Simulation summary

crystal, symmetry, case, theory, remark, result, measured
hexagonal cadmium(II) telluride, -, -, AM05, -, volume per atom 34.7 Å^3/atom, CdTe (F-43m): volume 34.01 Å³/atom (diffraction)
Fe₃Co₄Ge₂, P-3m1, -, HSE06, doubtful, volume per atom 12.0 Å^3/atom, -
AgHg₂BTe₄, I-4, -, HSE06, -, electron band mass 0.06 m₀, -
γ-cuprous bromide, F-43m, -, HSE06, -, a-axis length 5.743 Å; ρ 5.031 g/cm3; average nearest-neighbor distance 2.487 Å; distance from bromine to the closest atom in its first coordination shell 2.487 Å; distance from Br to its farthest first-shell neighbor 2.487 Å, "a = 5.68 Å (cubic), density 5.1 g/cm³"
CaNi3, R-3m, -, SevenNet-0 (machine-learned potential), -, frequency of the lowest Γ-point optical mode (negative values denote imaginary frequencies) 106.3 cm^-1, -
Y₂Sc, Cmcm, lattice parameters set to La₂Sc values, r²SCAN+SOC, -, DOS within ~0.4 eV of E_F 1.796 states/eV per atom, -
GaAl₂BN₄, Pm, -, r²SCAN, -, calculated minimum vertical band gap 3.488 eV, -
Ru₃AlNi₂, P3m1, -, PET-OMat-S (machine-learned potential), -, volume per atom 12.9 Å^3/atom, -
Ba₂RuCuN, P4/mmm, -, vdW-DF-cx, -, heat of formation -0.34 eV/atom, -
NaAg₃ZrS₄, P-43m, -, HSE06, -, bulk modulus K 31 GPa, -
Al₂InGa₂As₅, Cm, (010) plane strained biaxially by -1.2%, r²SCAN, -, volume per atom 23.4 Å^3/atom, -
Cr₂MoRu, R-3m, -, WC, -, DOS within ~0.4 eV of E_F 1.567 states/eV per atom, -
LuTlSSe, P-6m2, -, optB88-vdW, doubtful: the cell isn't fully relaxed, hole eff. mass (directional harmonic avg.) 0.308 m₀, -
AgAlS2, P3m1, -, GGA-PBEsol, -, volume per atom 17.9 Å^3/atom, volume 18.14 Å³/atom (diffraction)
MgZn2Se2Te, P3m1, -, r²SCAN, -, ρ 4.699 g/cm3; average nearest-neighbor distance 2.522 Å; a-axis length 4.166 Å; lattice parameter c 10.36 Å; average Mg-site bond length (4 nearest neighbors) 2.660 Å, -
CaSc2Au3, P4/mmm, -, SevenNet-l3i5 (machine-learned potential), -, c44 25.07 GPa; isotropic Poisson ratio (VRH) 0.366; polycrystalline longitudinal elastic wave velocity v_l 3.488 km s⁻¹; v_t (polycrystal) 1.604 km s⁻¹; Debye temperature from elastic wave velocities 194.3 K, -